Calculated properties

## theta-Al2O3, under biaxial strain of -2% in the (001) plane
DFT-r2SCAN results
volume: 9.1 Å³ per atom
experiment: unstrained Al2O3 (C2/m): volume = 9.37 Å³/atom (diffraction)

## CaSc2Au3 [P4/mmm]
DFT-PBEsol results
bulk modulus: 91 GPa

## Ti3AlC [Pm-3m]
N12 results
remark: without LO-TO splitting
highest zone-center phonon frequency: 728 cm⁻¹

## orthorhombic TaNi5 [Cmmm, #65]
DFT-HSE06 results
volume: 11.5 Å³ per atom

## rhombohedral InBiTe2 [R-3m, #166]
DFT-HSE06 results
bulk modulus: 31 GPa

## monoclinic Zr3Pt6Fe2Co [C2/m, #12]
PBEsol+SOC results
density of states within about 0.4 eV of the Fermi level: 0.626 states/eV per atom
largest spin moment on one atom: 2.103 μB
largest orbital moment on one atom, in size: 0.052 μB

## orthorhombic Sc2RuP [Amm2, #38]
PET-OMAD-S (machine-learned potential) results
remark: doubtful: it relaxed to a cell whose proportions differ from the given one's by over 8%
volume: 16.8 Å³ per atom

## α-cristobalite GeO2, under biaxial strain of -0.5% in the (100) plane
DFT-PBEsol results
energy relative to the unstrained cell: 0.114 meV/atom
mean in-plane stress, positive in tension: -0.246 GPa

## trigonal TiP2O6F2 [P-3, #147]
DFT (LDA) results
shear modulus (Hill average): 30.24 GPa
Young's modulus (Hill average): 73.78 GPa
elastic constant C11: 109.8 GPa
elastic constant C12: -8.49 GPa
elastic constant C13: 34.97 GPa

## MgZrIrIn [F-43m]
DFT (LDA) results
lowest optical phonon at the zone centre (negative if imaginary): 134.6 cm⁻¹
mean electronic relative permittivity: 20.09
long-wavelength refractive index (mean over directions): 4.483
birefringence (extraordinary less ordinary index): 0.000

## rhombohedral NiRhF6 [R-3, #148], at the lattice parameters of ZnRhF6
r2SCAN+rVV10 results
largest spin moment on one atom: 1.804 μB

## Li3PSe4 [P-43m]
DFT-PBEsol results
mean electron effective mass: 0.74 electron masses

## monoclinic MgCd2HgTe4 [Pm, #6]
DFT-HSE06 results
shortest distance from Hg to its first shell of neighbours: 2.840 Å
longest distance from Hg to its first shell of neighbours: 2.849 Å

## rhombohedral BiInSe3 [R3m, #160], at 3 gigapascals
optB88-vdW results
calculated smallest direct gap: 0.697 eV

## rhombohedral In2Al2P3As [R3m, #160], uniaxial strain ε = +2% along [0001]
DD-RSH-CAM results
calculated band gap: 1.53 eV

## Sn3Si7 [I-4m2], -1.5% uniaxial strain along [110]
DFT-PBEsol results
volume: 23.6 Å³ per atom

## orthorhombic Ag2SiSTe2 [Cmc2_1, #36]
HISS results
calculated smallest direct gap: 1.970 eV

## rhombohedral Na2Li2CaP2 [R-3m, #166], -2.4% [1-100] uniaxial strain, lateral dimensions fixed
r2SCAN+D4 results
calculated smallest direct gap: 1.821 eV

## trigonal NaLiPdF6 [P312, #149]
DFT-r2SCAN results
formation energy: -2.28 eV per atom

## rhombohedral In3GaP2Sb2 [R3m, #160], under biaxial strain of +1.2% in the (0001) plane
DFT-HSE06 results
energy relative to the unstrained cell: 3.070 meV/atom
mean in-plane stress, positive in tension: 1.404 GPa

## HfTi3Ru2Pt2Sb4 [C2]
DFT-PBEsol results
remark: doubtful
static dielectric constant: 27.8

## tetragonal HfZr5Rh4Cu2 [I4mm, #107]
r2SCAN+rVV10 results
density of states within about 0.4 eV of the Fermi level: 0.781 states/eV per atom
energy of mixing from Hf3Rh2Cu and Zr3Rh2Cu in the P4/mmm structure: 3.039 meV/atom

## monoclinic MnZnP2O7 [C2, #5]
PBEsol+U results
net magnetic moment: 0.45 μB per atom

## orthorhombic WMoAl2 [Cmmm, #65]
PBEsol+DMFT results
largest lasting moment of a d shell in the paramagnet: 0.120 μB
largest instantaneous moment of a d shell: 1.720 μB
mass enhancement of the quasiparticles: 1.063